Simulation summary

With HSE06@PBE, we obtain for a free-standing 2D crystal of Janus SnSSe in P3m1 (4 layers) (remark: doubtful) a conduction band minimum below the vacuum level of 4.8 eV.
Calculations on a free-standing 2D crystal of 2H-tungsten ditelluride in P63/mmc (2 layers) with rev-vdW-DF2 yield a hole effective mass mh* harmonically averaged over directions of 0.422 m_e.
With rev-vdW-DF2, we obtain for a sheet of GeSb2Te4 in R3m (1 layer) (remark: doubtful) an ionization energy of 4.8 eV.
Calculations on tetragonal MoV4Si3 in I4/mcm with PET-MAD-S 1.6 (machine-learned potential) yield a bulk modulus B0 of 191 GPa.
Calculations on a free-standing 2D crystal of rhombohedral InTe (indium monotelluride) in R3m (2 layers) with PBE0@PBE yield a conduction band minimum below the vacuum level of 3.6 eV.
With GGA-PBEsol, we obtain for fluorite-type Al2Cu a V/N of 16 Å3/atom. When Al2Cu (I4/mcm) is measured, the volume is 14.96 Å³/atom (diffraction).
With GGA-PBE, we obtain for a (110) film of IrV (about 8 Å thick, with Pt for the outermost Ir) a workfunction of 4.8 eV.
With GGA-PBE, we obtain for a (0001)-cut slab of Li (lithium) (about 10 Å thick, with Au for the outermost Li) a density of states within about 0.2 eV of the Fermi energy of 0.336 states/eV per atom.
With GGA-PBEsol, we obtain for a neutral Mg monovacancy (site 1 of 2) in orthorhombic Mg3ZnO4 in Pmmm (32-atom cell) a maximum atom-resolved spin moment of 0.138 μ_B.
Calculations on a neutral Ge vacancy in SrPbGe2O6 in P4/mmm (30-atom cell, from the pure elements) with GGA-PBEsol yield a defect formation enthalpy ΔHf of 5.3 eV.
Calculations on monoclinic BiSb3Se2Te4 in Cm with PBE+D3(BJ) (remark: without LO-TO splitting) yield a maximum zone-center phonon frequency (no LO-TO splitting) of 176 cm⁻¹.
Calculations on a free-standing 2D crystal of monoclinic PdSeO3 (palladium selenite) in P21/m (2 layers) with optB88-vdW yield a calculated minimum vertical band gap of 1.188 eV.
With HSE06@PBE, we obtain for a Sn-for-Ge substitution in monoclinic GeSi7 in Pm (1 in 4) a calculated maximum bandgap in the neighbourhood of the Fermi energy of 0.782 eV and a calculated occupied-unoccupied gap of 0.782 eV.
Calculations on the (1 1 0) surface of tetragonal FeCoPtNi in P4mm (3.7 Å film) with PET-OMat-S (machine-learned potential) yield a surface energy γ of 2.2 J/m2.
With SCAN, we obtain for a Zn-for-Li substitution (site 1 of 2) in rhombohedral Li2TaNbO6 in R3 (1 in 8) (remark: doubtful) a net magnetic moment of the simulation cell (spin only) of 0.259 μ_B and a maximum atom-resolved spin moment of 0.066 μ_B.
Calculations on the (11-20) surface of NiPt in R-3m (6.7 Å film) with DFT-LDA yield a workfunction of 5.2 eV.